DFT results

Within r²SCAN, Ta<sub>2</sub>CrIr [P4/mmm] is found to have a V/N of 15.3 Å^3/atom.

As measured, YCu5 (P6/mmm) has a volume of 14.76 Å³/atom (diffraction). YCu<sub>5</sub> [F-43m] was studied in SOGGA, where its V/N equals 13.8 Å^3/atom.

Ni<sub>3</sub>Ga<sub>2</sub>Zn [P-3m1] was studied in DFT-LDA, where its V/N equals 11.4 Å^3/atom.

ZrRhBi [F-43m] was studied in GGA-PBEsol, where its V/N equals 21.4 Å^3/atom.